Calculated properties

crystal	space group	case	method	result	lab value
Ca2Co3Au	R-3m, rhombohedral	under biaxial strain of +2% in the (10-10) plane	hybrid DFT (HSE06)	magnetic moment 0.74 μB/atom	-
InGa3P3Sb	R3m, rhombohedral	-	HISS	computed band gap 0.73 eV	-
Sc2Ga	I4/mmm	-	hybrid DFT (HSE06)	elastic constant C13 60.12 GPa; elastic constant C33 110.4 GPa; elastic constant C44 72.12 GPa; Poisson's ratio (Hill average) 0.234; longitudinal speed of sound in a polycrystal 5.647 km/s; transverse speed of sound in a polycrystal 3.328 km/s	-
Mo2CuC	P63/mmc, hexagonal	-	DFT-PBEsol	bulk modulus 221 GPa	-
YGa2Si2	C2/m, monoclinic	-	DFT (r2SCAN)	density of states within about 0.2 eV of the Fermi level 0.404 states/eV per atom; Drude plasma energy (mean over directions) 6.091 eV; resistivity times mean free path, ρλ (mean over directions) 11.45 10⁻¹⁶ Ω m²	-
Ca2HfZrAs4	P2/m	-	PET-OMat-S (machine-learned potential)	lowest optical phonon at the zone centre (negative if imaginary) 75.55 cm⁻¹	-
SnPbGe4	Cm, monoclinic	-	hybrid DFT (HSE06)	computed band gap 0.00 eV	-
CdSrBiAsO6	R3	-	DFT-PBEsol	volume 13.1 Å³/atom	-
In3Al2SbTe6	C2/m	-	hybrid DFT (HSE06)	volume 30.1 Å³/atom	-
PtCu5	P-62m, hexagonal	-	DFT (r2SCAN)	density 11.61 g/cm³; mean distance to the nearest neighbour 2.573 Å; lattice constant a 4.478 Å; lattice constant c 4.223 Å; mean distance from the Cu site to its 12 nearest neighbours 2.584 Å	-
LaY2HfO	P4/mmm, tetragonal	-	DFT (r2SCAN)	computed band gap 0.00 eV	-
Ga3P2Sb	I-4m2, tetragonal	-	HSE03	computed band gap 1.05 eV	Ga3P2Sb (alloy, F-43m): band gap 1.65 eV (film)